As measured, bulk EuFe2P2 (I4/mmm) has a band gap of 0 eV (metallic, no gap). the EuFe2P2 (101) surface [I4/mmm] (3.5 Å slab) was studied in hybrid DFT (HSE06), where its theoretical energy gap equals 0.00 eV.
Within hybrid DFT (HSE06), a (001)-oriented film of GdP (gadolinium phosphide) (~8 Å thick) is found to have a theoretical energy gap of 0.00 eV.
Within HSE12s, the Zr6PdIn (100) surface [I4/mmm] (11.0 Å slab) is found to have a theoretical energy gap of 0.00 eV.
the Li2TiN2 (11-20) surface [P-3m1] (6.1 Å slab) was studied in hybrid DFT (HSE06), where its theoretical energy gap equals 2.74 eV.